Calculated properties

When InAl3P4 in Amm2 (on the lattice of InAl3As4) is calculated with BEEF-vdW, the calculated Eg is 1.36 eV. We ran PET-OMat-S (machine-learned potential) on tetragonal InAu2Y3 in P4/mmm (remark: without LO-TO splitting) and found that its highest Γ-point phonon frequency is 158 cm^-1. When orthorhombic BeNa2S2 in Ibam is calculated with PBEsol, the θD from the mean sound velocity is 392.3 K. When tetragonal Mo2W2Si5Ge3 in I4mm is calculated with rMS-RPBEl, the density of states within about 0.4 eV of the Fermi energy is 0.155 states/eV per atom and the mixing energy relative to WMoGe4 and WMoSi4 in the P4/mmm structure is 19.17 meV atom⁻¹. When HgMgSe2 in Pmc21 (+3.6% biaxial strain in the (001) plane, other dimensions held) is calculated with HSE06, the calculated Eg is 1.37 eV. When rhombohedral PbGe2Si3N8 in R-3m is calculated with LDA, the electron effective mass m* is 0.31 m_0. We ran PET-MAD-S 1.6 (machine-learned potential) on cubic Rh6IrSc in Fm-3m and found that its G_VRH is 131.6 GPa, its aggregate Young's modulus Y (VRH) is 333.2 GPa, its C11 is 361.7 GPa, its C12 is 174.8 GPa, its C44 is 165.6 GPa and its isotropic Poisson ratio (VRH) is 0.266. When trigonal Sn2AgAu2 in P3m1 is calculated with PBEsol, the min. optical phonon freq. at Γ (imag. as negative) is 37.51 cm^-1. When monoclinic Sn2Pd2Se5S in Cm is calculated with r2SCAN+rVV10, the volumetric mass density is 5.605 g cm⁻³, the nearest-neighbor distance averaged over all atoms is 2.467 Å, the lattice parameter a is 15.30 Å, the lattice parameter b is 3.723 Å, the unit-cell parameter c is 9.559 Å and the conventional-cell β is 107.3 degrees. When Al2CO in I-42d is calculated with RPA@r2SCAN, the E − E(P-4m2) is 1.66 meV atom⁻¹. When orthorhombic SnSi2Ge3 in Imm2 is calculated with PBEsol, the ΔHf is 0.04 eV atom⁻¹. We ran HSE06 on HfScAu8Zn2 in P-1 (at 4.5 GPa) and found that its mean atomic volume is 17.0 Å³ per atom. When hexagonal La3Ca in P-6m2 (using the CaY3 cell parameters) is calculated with r2SCAN, the density of states within about 0.2 eV of the Fermi energy is 1.532 states/eV per atom, the orientationally averaged unscreened plasma frequency is 3.135 eV, the Drude ħω_p (ab-plane component) is 3.616 eV, the c-axis unscreened plasma energy is 1.827 eV, the directionally averaged resistivity–mean free path product is 15.29 10⁻¹⁶ Ω m² and the in-plane ρ0 × λ (⊥ c) is 11.91 10⁻¹⁶ Ω m². We ran r2SCAN0 on rhombohedral Al4P2AsSb in R3m (under an applied pressure of 8 GPa) and found that its calculated Eg is 1.29 eV. When orthorhombic WP2 in Cmc2_1 ((001) biaxial strain, ε = +2%) is calculated with r2SCAN, the min. optical phonon freq. at Γ (imag. as negative) is 154.7 cm^-1. We ran PBEsol on trigonal CuAgPt in P3m1 and found that its mean atomic volume is 14.4 Å³ per atom. We ran optB86b-vdW on monoclinic Ba2CN2BrI in Cm and found that its mean atomic volume is 28.0 Å³ per atom. We ran PBEsol on monoclinic CuRhTe4 in P2/m (remark: without LO-TO splitting) and found that its highest Γ-point phonon frequency is 213 cm^-1. We ran LDA on trigonal Ga6PAs4Sb in P3m1 and found that its mean atomic volume is 23.0 Å³ per atom. We ran r2SCAN on half-Heusler SnIrNb and found that its calculated minimum direct energy gap is 1.369 eV. When tetragonal NbTa5C4 in P4/m (under an applied pressure of 6 GPa) is calculated with BEEF-vdW, the density of states within about 0.2 eV of the Fermi energy is 0.420 states/eV per atom. When monoclinic Zr6C3N2 in C2/m is calculated with AM05, the density of states within about 0.4 eV of the Fermi energy is 0.310 states/eV per atom. We ran r2SCAN+rVV10 on TiPt2Se4Te2 in P-3m1 and found that its net magnetization is 0.03 μB per atom. When cubic Co4N in Pm-3m (uniaxial strain ∥ [111]: +2%, transverse dimensions constant) is calculated with PBEsol+DMFT, the largest paramagnetic-state d-shell local moment at long times is 1.747 μB and the highest instantaneous on-site magnetic moment of the d electrons is 1.928 μB. When tetragonal PtS in P4_2/mmc (under an applied pressure of 6 GPa) is calculated with HSEsol, the mean atomic volume is 17.5 Å³ per atom. When PtS (P42/mmc) at ambient pressure is measured, the volume is 18.36 Å³/atom (diffraction). When CsLiI2 in P4/nmm is calculated with DD-r2SCANH, the calculated minimum direct energy gap is 6.340 eV. When hexagonal NaGeSb in P6_3mc is calculated with r2SCAN+SOC, the mean atomic volume is 27.9 Å³ per atom. We ran r2SCAN on tetragonal SnIn2ZnN4 in I-4 (remark: without LO-TO splitting) and found that its highest Γ-point phonon frequency is 623 cm^-1. When tetragonal MgAu2SiTe4 in I-4 is calculated with PBE0+SOC, the calculated minimum direct energy gap is 1.345 eV. We ran optB86b-vdW+U on Ba2VO4 in I4/mmm (+1% biaxial strain in the (100) plane) and found that its highest spin magnetic moment among all atomic sites is 0.984 μB. When cubic CdSrRb2Cl6 in Fm-3m is calculated with r2SCAN, the volumetric mass density is 3.042 g cm⁻³, the nearest-neighbor distance averaged over all atoms is 2.873 Å, the lattice parameter a is 10.84 Å and the mean bond length between the Rb site and its 12 nearest neighbours is 3.835 Å. We ran r2SCAN on CrFeCoSn in F-43m (remark: doubtful: the cells may be in different spin or electronic states, so their differences needn't come from the stated change; without LO-TO splitting) and found that its highest Γ-point phonon frequency is 262 cm^-1.